Crystal	Symmetry	System	Theory	Remark	Result	experiment
rutile GeO2	P42/mnm	at 5 GPa	PBE0	-	theoretical bandgap 4.55 eV	GeO2 (rutile, P42/mnm) at ambient pressure: band gap = 4.68 eV (10 K, optical absorption)
lithium lanthanum tin silicide (Li₂La₂SnSi₂)	#36	-	PBEsol	-	V/N 22.0 Å^3/atom	-
aluminum gallium phosphide (AlGaP₂)	#115	-	LDA	without LO-TO splitting	highest phonon wavenumber at q = 0 (without LO–TO splitting) 447 cm^-1	-
Ga₄SSe₃	#156	-	PET-OMAD-S+D3(BJ) (machine-learned potential)	-	ΔE_f -0.56 eV atom⁻¹	-
SeTeW	#156	-	HSE06	-	theoretical bandgap 1.04 eV	-
mercurous chloride (HgCl)	#225	-	PBEsol+D3(BJ)	-	ΔE_f -0.31 eV atom⁻¹	Hg2Cl2 (calomel, tetragonal, I4/mmm): formation enthalpy = -264.9 kJ/mol (298 K)
lutetium (Lu)	#194	-	r²SCAN+D3(BJ)	-	V/N 28.4 Å^3/atom	volume = 29.69 Å³/atom (diffraction)
hafnium niobium carbide (HfNbC₂)	#123	-	revTPSS	-	V/N 11.7 Å^3/atom	-
titanium niobium oxide (TiNbO₄)	#65	-	LAK	doubtful: it includes the strain energy of another functional's geometry	ΔE_f -3.05 eV atom⁻¹	-
hexagonal lanthanum oxide	#164	-	PBE+D3(BJ)	doubtful	directional harmonic mean hole mass ⟨1/m_h*⟩⁻¹ 1.652 m0	-
indium gallium aluminum nitride (InGaAl₄N₆)	#156	-	PBEsol	-	ΔE_f -1.06 eV atom⁻¹	-
potassium tantalum niobium oxide (K₂TaNbO₆)	#25	-	GW (G0W0 from PBE)	-	theoretical smallest valence-to-conduction band gap at the same k-point 3.185 eV	-
Pb₃S₈Si	#166	+1.6% biaxial strain in the (0001) plane, other dimensions held	LDA	-	density of states within about 0.4 eV of the Fermi energy 0.352 states/eV per atom; elastic strain energy 2.392 meV per atom; average of the two in-plane principal stresses (tension taken as positive) 1.064 GPa	-
Mo₃S₆Se₂W	#6	-0.5% uniaxial strain along [010]	GW (G0W0 from PBE)	-	theoretical bandgap 1.26 eV	-
Bi₂BrCd₂IS₄	#8	+2.4% biaxial strain in the (001) plane	r2SCAN	-	distance from Cd to its farthest first-shell neighbor 2.989 angstrom; strain perpendicular to the (001) plane -2.088 %	-
m-B₃Ni₄	-	+1% biaxial strain in the (001) plane	PBE	-	theoretical bandgap 0.00 eV	-